How well do first-principles methods describe Nb2InC MAX phase (P63/mmc)?

### Lattice constant a
| source | value | notes |
|---|---|---|
| PBE | 3.19 Å | calculated |
| PBEsol | 3.158 Å | calculated |
| r²SCAN | 3.182 Å | calculated |
| experiment | 3.172 Å | powder |
| experiment | 3.17 Å | - |

### Lattice constant c
| source | value | notes |
|---|---|---|
| PBE | 14.49 Å | calculated |
| r²SCAN | 14.45 Å | calculated |
| PBEsol | 14.33 Å | calculated |
| experiment | 14.37 Å | X-ray diffraction |
| experiment | 14.352 Å | 293 K, powder XRD |